Computed values

ThCaF$_6$ (Fm$\bar{3}$m) by HISS (remark: without LO-TO splitting) -> top optical phonon 578 cm-1
CoHf$_4$ (I4/m), at 6 GPa by PBEsol+DMFT -> largest lasting moment of a d shell in the paramagnet 0.320 μB, largest instantaneous moment of a d shell 1.465 μB, mass enhancement of the quasiparticles 1.125
Sc2TaNbSe8 (C2) by PET-OMAD-S (machine-learned potential) -> bulk modulus 69 GPa
thortveitite-type Sc$_2$Si$_2$O$_7$, +1.5% biaxial strain in the (100) plane by r2SCAN+D3(BJ)-ATM -> static permittivity 10
Si$_2$CGe (P6$_3$mc), -1.5% biaxial strain in the (0001) plane by rMGGAC -> density of states within about 0.2 eV of the Fermi level 0.146 states/eV per atom
Nb$_2$TaZrN$_4$ (P3m1) by OFR2 -> volume 11 Å³/atom
Rb4HFBr2 (P2/m) by r2SCAN+D3(BJ) -> mean electronic relative permittivity 2.432, long-wavelength refractive index (mean over directions) 1.560
In$_3$Cu$_3$Au$_2$AgY$_3$ (Imm2) by HSE12s -> theoretical band gap 0.0 eV
In$_2$Te$_5$ (I4/m) by HSE06 -> theoretical band gap 1.7 eV
InCu$_2$Mg$_3$ (P4/mmm), +1.5% biaxial strain in the (001) plane, other dimensions held by PBEsol+SOC -> density of states within about 0.2 eV of the Fermi level 0.304 states/eV per atom
WAlYO$_6$ (P312) by PBEsol -> static permittivity 24
ordered Ba$_{0.5}$Sr$_{0.5}$Rh$_2$GeAs (Amm2) by r2SCAN -> energy of formation -0.9 eV/atom
ZnZrSc$_4$ (P4/mmm) by HSE06 -> density of states within about 0.4 eV of the Fermi level 0.811 states/eV per atom
PtS2Cl2 (C2/m) by rev-vdW-DF2 (remark: doubtful) -> hole mass (harmonic mean over directions) 0.880 m_e
Zr4S7Te (R3m) by PBEsol -> volume 24 Å³/atom
ordered Hf$_{0.5}$Zr$_{0.5}$TaSi (I4mm) by MS0 -> theoretical band gap 0.0 eV
InCuS$_2$ (R3m) by PET-OMAD-S (machine-learned potential) (remark: without LO-TO splitting) -> top optical phonon 335 cm-1; vs observed: InCuS2 (I-42d): highest zone-centre phonon 328 cm⁻¹ (infrared spectroscopy)
CdN6 (C2), at 5 GPa by DD-r2SCANH -> theoretical band gap 3.8 eV
Al$_3$GaNAs$_3$ (P3m1) by PBEsol -> energy of formation -0.4 eV/atom
GaAgY$_2$ (P4/mmm), on the lattice of Y2CuGa by AM05 -> density of states within about 0.2 eV of the Fermi level 0.713 states/eV per atom, mean Fermi velocity 3.337 10⁵ m/s
Sc8In (I4/mmm) by HSE06 -> volume 25 Å³/atom
VTiTa$_3$N$_5$ (P3m1) by LDA (remark: doubtful: it includes the strain energy of another functional's geometry) -> energy of formation -1.8 eV/atom
ordered GaP$_{0.5}$Sb$_{0.5}$ (C2/m) by r2SCAN -> density of states within about 0.2 eV of the Fermi level 0.398 states/eV per atom, mean Fermi velocity 9.518 10⁵ m/s
ZnTe (F$\bar{4}$3m) by LDA -> volume 28 Å³/atom; vs observed: volume 28.22 Å³/atom (diffraction)
AlMg$_2$NaS$_4$ (I$\bar{4}$2m) by r2SCAN+D4 -> energy of formation -1.6 eV/atom
NiCo$_3$AgNb (R3m), +1.5% biaxial strain in the (0001) plane by PBEsol -> theoretical band gap 0.0 eV
Al$_8$AuPt$_3$ (Pm$\bar{3}$m) by PET-MAD-S 1.6 (machine-learned potential) -> transverse speed of sound in a polycrystal 2.072 km/s, elastic Debye temperature 268.1 K
Al$_2$Ga$_3$InP$_6$ (Pmm2) by GFN1-xTB (tight binding) -> shear modulus (Hill average) 36.08 GPa, Young's modulus (Hill average) 92.62 GPa, Poisson's ratio (Hill average) 0.283, Vickers hardness (empirical estimate) 5.449 GPa, longitudinal speed of sound in a polycrystal 5.874 km/s, transverse speed of sound in a polycrystal 3.229 km/s
VSi2 (Fddd), -1% biaxial strain in the (100) plane by r2SCAN -> lattice constant a 4.523 Å, lattice constant b 7.880 Å, lattice constant c 8.281 Å, density 4.821 g/cm³, mean distance to the nearest neighbour 2.438 Å, shortest distance from V to its first shell of neighbours 2.460 Å; vs observed: unstrained VSi2 (CrSi2 type, P6222): density 4.71 g/cm³ (X-ray density)
Rh$_5$Ti (Cmmm), +1% uniaxial strain along [001] by PET-MAD-S 1.6 (machine-learned potential) (remark: without LO-TO splitting) -> top optical phonon 245 cm-1
Ga$_2$NSb (Pmc2$_1$), +2.4% uniaxial strain along [100] by optPBE-vdW -> theoretical band gap 0.0 eV
ordered NaBa$_{0.5}$Sr$_{0.5}$Bi (P$\bar{4}$m2) by r2SCAN -> mean electron mass 0.16 m_e